Simulation summary

DFT-PBEsol run on rhombohedral LiNbF₆ (space group R3̄, no. 148) finished: length of lattice vector a = 5.513 Å, length of lattice vector c = 13.59 Å, calculated density = 2.978 g/cm³, average nearest-neighbor distance ⟨dNN⟩ = 1.915 Å; vs experimental value: a = 5.318, c = 13.586 Å (299 K, synchrotron powder XRD)
hybrid DFT (HSE06) run on trigonal Ag₂GaAlO₄ (space group P3̄m1, no. 164) finished: calculated energy gap = 2.50 eV